Simulation summary

Ti6BSi2 (P-62m), +2% biaxial strain in the (0001) plane
functional: GGA-PBEsol
density of states N(E) averaged over approximately E<sub>F</sub> ± 0.2 eV: 0.641 states/eV per atom

TiPtNi2Si4 (Pm), at 5 GPa
functional: DFT-LDA
remark: doubtful: the average over energy may be far from the value at the Fermi level itself, and can even change the other way
density of states N(E) averaged over approximately E<sub>F</sub> ± 0.2 eV: 0.553 states/eV per atom

ScB<sub>3</sub>N<sub>4</sub> (Pmm2)
functional: vdW-DF
density of states N(E) averaged over approximately E<sub>F</sub> ± 0.2 eV: 0.164 states/eV per atom

Zr3Nb3C4 (P3m1), at 5 GPa
functional: GGA-PBE
density of states N(E) averaged over approximately E<sub>F</sub> ± 0.2 eV: 0.507 states/eV per atom

AuHfGe (P-62m), at 2 GPa
functional: LDA (VWN)
density of states N(E) averaged over approximately E<sub>F</sub> ± 0.2 eV: 0.597 states/eV per atom

Sn<sub>8</sub>AuPd (C222)
functional: r²SCAN
density of states N(E) averaged over approximately E<sub>F</sub> ± 0.2 eV: 0.368 states/eV per atom

Ni3Cu3Sn2 (Amm2), +1.2% biaxial strain in the (001) plane
functional: GGA-PBE
density of states N(E) averaged over approximately E<sub>F</sub> ± 0.2 eV: 0.536 states/eV per atom

diamond cubic Sn
functional: r²SCAN
density of states N(E) averaged over approximately E<sub>F</sub> ± 0.2 eV: 0.029 states/eV per atom
shear modulus (VRH average): 25.37 GPa
E<sub>Hill</sub>: 63.73 GPa
elastic modulus C<sub>11</sub>: 67.48 GPa
elastic modulus C<sub>12</sub>: 31.56 GPa
elastic modulus C<sub>44</sub>: 31.98 GPa
experiment: C11 = 69 GPa (semiconducting form), C12 = 29 GPa (diamond), C44 = 36.2 GPa (gray tin); Sn (tetragonal, I41/amd): shear modulus = 18 GPa (298 K); Sn (β, I41/amd): Young's modulus = 49.9 GPa (293 K)

Ni<sub>3</sub>CoO<sub>4</sub> (Cmmm), +3% uniaxial deformation along [001]
functional: GGA-PBE
density of states N(E) averaged over approximately E<sub>F</sub> ± 0.2 eV: 0.643 states/eV per atom
spin polarisation of the electronic states near the Fermi level: -33.92 %
maximum site-projected spin moment: 2.441 μ_B
energy relative to the unstrained structure: 2.741 meV per atom
uniaxial stress σ (positive in tension): 3.554 GPa

BiGaFe<sub>3</sub> (R-3m), +1.6% (0001) biaxial strain, out-of-plane dimension fixed
functional: GGA-PBEsol
density of states N(E) averaged over approximately E<sub>F</sub> ± 0.2 eV: 0.657 states/eV per atom
spin polarisation of the electronic states near the Fermi level: -7.67 %
maximum site-projected spin moment: 2.230 μ_B

bcc Rb, +2% uniaxial deformation along [001]
functional: WC
density of states N(E) averaged over approximately E<sub>F</sub> ± 0.2 eV: 0.885 states/eV per atom
⟨v<sub>F</sub>⟩: 7.313 10⁵ m/s

Mo<sub>3</sub>WZrHf (R3m), biaxially strained by -1.5% in the (0001) plane
functional: GGA-PBE
density of states N(E) averaged over approximately E<sub>F</sub> ± 0.2 eV: 0.499 states/eV per atom

L12-ordered AgCu<sub>3</sub>, +2% (001) biaxial strain, out-of-plane dimension fixed
functional: GGA-PBEsol
density of states N(E) averaged over approximately E<sub>F</sub> ± 0.2 eV: 0.285 states/eV per atom
energy relative to the unstrained structure: 9.072 meV per atom
average in-plane normal stress (+ tensile, − compressive): 5.641 GPa

ordered W$_{0.5}$Mo$_{0.5}$PI (P-6m2)
functional: rev-vdW-DF2
density of states N(E) averaged over approximately E<sub>F</sub> ± 0.2 eV: 0.909 states/eV per atom

NbZrCN (R3m), +2% (0001) biaxial strain, out-of-plane dimension fixed
functional: MS2
density of states N(E) averaged over approximately E<sub>F</sub> ± 0.2 eV: 0.342 states/eV per atom
⟨v<sub>F</sub>⟩: 6.586 10⁵ m/s

CrTi<sub>2</sub>Zr<sub>2</sub>N<sub>5</sub> (Immm), +4.5% uniaxial deformation along [100]
functional: rSCAN
density of states N(E) averaged over approximately E<sub>F</sub> ± 0.2 eV: 0.362 states/eV per atom
spin polarisation of the electronic states near the Fermi level: 9.43 %
maximum site-projected spin moment: 2.898 μ_B

PbCaRu2O6 (I-42m)
functional: GGA-PBE
density of states N(E) averaged over approximately E<sub>F</sub> ± 0.2 eV: 0.570 states/eV per atom
spin polarisation of the electronic states near the Fermi level: -38.98 %
maximum site-projected spin moment: 1.185 μ_B

Hg<sub>2</sub>CaP<sub>2</sub> (I4/mmm), using the CaHg<sub>2</sub>As<sub>2</sub> cell parameters
functional: r²SCAN
density of states N(E) averaged over approximately E<sub>F</sub> ± 0.2 eV: 0.417 states/eV per atom

MoNaO<sub>2</sub> (R-3m)
functional: GGA-PBEsol
density of states N(E) averaged over approximately E<sub>F</sub> ± 0.2 eV: 0.264 states/eV per atom
⟨v<sub>F</sub>⟩: 6.345 10⁵ m/s

L12 Ni<sub>3</sub>Ge, using the Ni<sub>3</sub>Si cell parameters
functional: r²SCAN
remark: doubtful
density of states N(E) averaged over approximately E<sub>F</sub> ± 0.2 eV: 0.456 states/eV per atom

SnCd<sub>2</sub>ZnO<sub>5</sub> (P3m1), using the ZnGe<sub>2</sub>SnO<sub>5</sub> cell parameters
functional: DFT-LDA
density of states N(E) averaged over approximately E<sub>F</sub> ± 0.2 eV: 0.406 states/eV per atom

CuAg<sub>3</sub>Co<sub>2</sub> (P2/m), shear strain of +1.5% between the [100] and [010] directions
functional: GGA-PBEsol
density of states N(E) averaged over approximately E<sub>F</sub> ± 0.2 eV: 0.919 states/eV per atom
spin polarisation of the electronic states near the Fermi level: -67.28 %
maximum site-projected spin moment: 1.720 μ_B
energy relative to the unstrained structure: 0.545 meV per atom
shearing stress (τ): 0.824 GPa

ZrW4C5 (P-6m2)
functional: GGA-PBE
density of states N(E) averaged over approximately E<sub>F</sub> ± 0.2 eV: 0.346 states/eV per atom

fcc Ir
functional: rSCAN
density of states N(E) averaged over approximately E<sub>F</sub> ± 0.2 eV: 0.891 states/eV per atom
⟨v<sub>F</sub>⟩: 8.136 10⁵ m/s
shear modulus (VRH average): 235.0 GPa
E<sub>Hill</sub>: 583.5 GPa
elastic modulus C<sub>11</sub>: 626.2 GPa
elastic modulus C<sub>12</sub>: 251.2 GPa
experiment: shear modulus = 214 GPa, Young's modulus = 524 GPa (fcc), C11 = 580 GPa (single crystal, 300 K), C12 = 252 GPa (0 K)